Computed values

Compound  Symmetry  Case  Theory  Computed electronic band gap [eV]  lab value
NiCu2  Fm-3m  (111) surface, 9.5 Å film  LDA  0.00  -
LaYO3  P21/m  (010) surface, 3.8 Å film  LDA  3.13  -
ordered TiVSi<sub>0.5</sub>Ge<sub>1.5</sub>  Fmm2  -  PBEsol  0.00  -
rhombohedral dibismuth triselenide  -  2D slab, 2-layer-thick film  PBE0@PBE  1.56  Bi2Se3 (tetradymite-type, 6 quintuple layers, R-3m): optical gap 0.5 eV (few layers, film, 6 layers, optical absorption)